Q: What does r2SCAN+U give for La$_{2}$Ti$_{2}$O$_{7}$ (space group I4/mmm)?
A: The density is 5.32 g/cm3 and the decomposition energy ΔE$_{d}$ (compound minus competing phases) is 83 meV per atom.
In experiments on La2Ti2O7 (monoclinic layered perovskite, P21), the density is 5.78 g/cm³ (theoretical density from unit cell).

Task: estimate the r2SCAN+U+rVV10 result for Ti$_{2}$O$_{3}$ (space group I2$_{1}$3).
Answer: V/N 10.9 A^3/atom
Experimentally, Ti2O3 (R-3c) has a volume of 10.53 Å³/atom (diffraction).

Q: What does r2SCAN+U give for FeTaO$_{4}$ (space group P2/c)?
A: The maximum atomic magnetic moment μ$_{max}$ is 4.02 μ_B, the magnetization is 0.00 T and the energy advantage of parallel spin alignment over the best alternative arrangement is -16.2 meV per magnetic atom.
Experiment gives FeTaO4 (P42/mnm) an ordered moment of 2.96 μB (for Fe, 77 K).

Q: What does r2SCAN+rVV10 give for Pt$_{4}$Se$_{3}$Cl$_{2}$ (space group P$\bar{3}$m1)?
A: The V/N is 20.2 A^3/atom.

Task: estimate the r²SCAN result for Hf$_{3}$Ta$_{2}$Ga$_{4}$ (space group P6$_{3}$/mcm).
Answer: theoretical bandgap 0.00 eV

Q: What does r²SCAN give for CsBa2YPa2O9 (space group P-3m1)?
A: The ΔE$_{f}$ is -3.52 eV atom⁻¹.

Task: estimate the r²SCAN result for VMn$_{6}$Ge$_{6}$ (space group Immm).
Answer: total magnetic moment per atom 0.84 μB per atom

Task: estimate the r2SCAN+D4 result for CH$_{2}$PN (space group Cm).
Answer: V/N 16.6 A^3/atom

Task: estimate the r²SCAN result for the (221) surface of La3Sb (space group Pm-3m).
Answer: vacuum work function 2.64 eV

Q: What does GGA-PBE give for YPtSn (space group P-62m)?
A: The total magnetic moment per atom is 0.00 μB per atom.

Q: What does GGA-PBE give for FePdPt (space group Imm2)?
A: The maximum atomic magnetic moment μ$_{max}$ is 3.13 μ_B, the magnetization is 0.97 T, the magnitude of the spin polarization at the Fermi level is 40 % and the energy advantage of parallel spin alignment over the best alternative arrangement is 51 meV per magnetic atom.

Task: estimate the r²SCAN result for CaMnNi4 (space group F-43m).
Answer: ΔE$_{f}$ -0.11 eV atom⁻¹

Q: What does r²SCAN give for ScCo2Zn (space group Fm-3m)?
A: The density is 7.05 g/cm3, the decomposition energy ΔE$_{d}$ (compound minus competing phases) is 174 meV per atom, the crystal binding energy relative to isolated atoms is 3.82 eV atom⁻¹ and the DOS at the Fermi level is 0.61 per eV per atom.

Q: What does r2SCAN+rVV10 give for PbCdTe$_{2}$ (space group P2$_{1}$2$_{1}$2$_{1}$)?
A: The V/N is 33.4 A^3/atom.

Q: What does GGA-PBE give for ThOs2 (space group P63/mmc) (no spin)?
A: The bulk elastic modulus is 210 GPa.

Task: estimate the r2SCAN+rVV10 result for Rb2CuMnCl6 (space group I4/mmm).
Answer: V/N 23.7 A^3/atom

Task: estimate the r²SCAN result for Ca$_{2}$LaP$_{2}$ (space group I4mm).
Answer: total magnetic moment per atom 0.19 μB per atom

Task: estimate the r2SCAN+rVV10 result for K$_{2}$NaReH$_{6}$ (space group Fm$\bar{3}$m).
Answer: density 3.61 g/cm3, decomposition energy ΔE$_{d}$ (compound minus competing phases) 165 meV per atom and crystal binding energy relative to isolated atoms 2.65 eV atom⁻¹

Task: estimate the r2SCANh result for SrBe$_{4}$O$_{5}$ (space group P1).
Answer: ΔE$_{f}$ -2.98 eV atom⁻¹

Task: estimate the GGA-PBE result for Sm$_{3}$B$_{4}$N (space group R$\bar{3}$m) (remark: 4f moments left out).
Answer: total magnetic moment per atom 0.00 μB per atom

Q: What does PBE0 give for triclinic Mg$_{2}$B$_{2}$O$_{5}$?
A: The theoretical E$_{g}$^dir is 7.99 eV, the density is 2.91 g/cm3 and the decomposition energy ΔE$_{d}$ (compound minus competing phases) is -11 meV per atom.
When it is measured, the density is 2.92 g/cm³ (triclinic).

Task: estimate the r2SCAN+rVV10 result for BiRhS (space group P2$_{1}$3).
Answer: V/N 19.4 A^3/atom

Task: estimate the r²SCAN result for ZrMo$_{2}$GaC$_{2}$ (space group P6$_{3}$/mmc) (spin-unpolarized).
Answer: ΔE$_{f}$ -0.44 eV atom⁻¹

Task: estimate the LDA against the same mixture result for K2Si4S9 (space group P1) (compare: mixture).
Answer: LDA energy relative to the mixture of competing phases 35 meV per atom